{"compound": "PtBiS", "space_group": "P213", "method": "r2SCAN", "remark": "without LO-TO splitting", "highest Γ-point phonon frequency [cm⁻¹]": 253}
{"compound": "BeZn₃Se₄", "space_group": "P4̄3m, cubic", "method": "PBEsol", "mean clamped-ion dielectric constant": 7.016, "static refractive index n(0) averaged over directions": 2.649, "optical birefringence (extraordinary minus ordinary)": 0.000}
{"compound": "Ta₂Mn₃Si", "space_group": "R3̄m, rhombohedral", "method": "HSE06", "calculated energy band gap [eV]": 0.00}
{"compound": "Ga3Al2PSb4", "space_group": "R3m", "method": "LDA", "density of states within about 0.2 eV of the Fermi energy [states/eV per atom]": 0.042}
{"compound": "BaSr2Ca3Si2Cl4", "space_group": "C2", "method": "HSE06", "average volume per atom [Å³/atom]": 30.5}
{"compound": "InGa4P2As3", "space_group": "R3m", "system": "-1.2% biaxial strain in the (0001) plane", "method": "HSE06", "strain perpendicular to the (0001) plane [%]": 0.556}
{"compound": "Pt₃Cu₂", "space_group": "R3̄m, rhombohedral", "system": "pressurized to 4 GPa", "method": "MEAM (force field)", "average volume per atom [Å³/atom]": 13.8}
{"compound": "Zr₂Zn", "space_group": "I4/mmm, tetragonal", "method": "TPSS", "average volume per atom [Å³/atom]": 20.1}
{"compound": "ordered Ge₀.₂Si₀.₈", "space_group": "I4̄m2, tetragonal", "system": "pressurized to 1 GPa", "method": "GFN1-xTB (tight binding)", "lowest optical phonon frequency at Γ (imaginary shown as negative) [cm⁻¹]": 73.43}
{"compound": "Cu₂HgIn₂Se₅", "space_group": "Cm, monoclinic", "method": "r2SCAN", "maximum phonon frequency at Γ (simulation cell) [cm⁻¹]": 222.3}
{"compound": "wurtzite CdO", "space_group": "P6₃mc, hexagonal", "measured": "CdO (rocksalt, Fm-3m): band gap 0.84 eV (300 K, indirect)", "method": "HSE06", "calculated energy band gap [eV]": 1.11}
{"compound": "CaYS2", "space_group": "R-3m", "method": "OFR2", "formation energy from the elements [eV/atom]": -2.24}
{"compound": "3R-TaS2", "space_group": "R3m", "system": "-2% uniaxial strain along [0001]", "measured": "unstrained TaS2 (2H, P63/mmc): highest zone-centre phonon 404 cm⁻¹ (single crystal, 300 K, Raman spectroscopy)", "method": "rVV10", "remark": "without LO-TO splitting", "highest Γ-point phonon frequency [cm⁻¹]": 388}
{"compound": "InGeSbI₆", "space_group": "P312, trigonal", "method": "AM05", "calculated direct band gap [eV]": 1.117}
{"compound": "ordered In₀.₂₅Ga₀.₇₅Sb₀.₂₅As₀.₇₅", "space_group": "Amm2, orthorhombic", "system": "pressurized to 1 GPa", "method": "r2SCAN+D3(BJ)", "calculated direct band gap [eV]": 0.464}
{"compound": "ordered KBaAs₀.₅P₀.₅", "space_group": "P4̄m2, tetragonal", "method": "HSEsol+SOC", "calculated direct band gap [eV]": 1.537}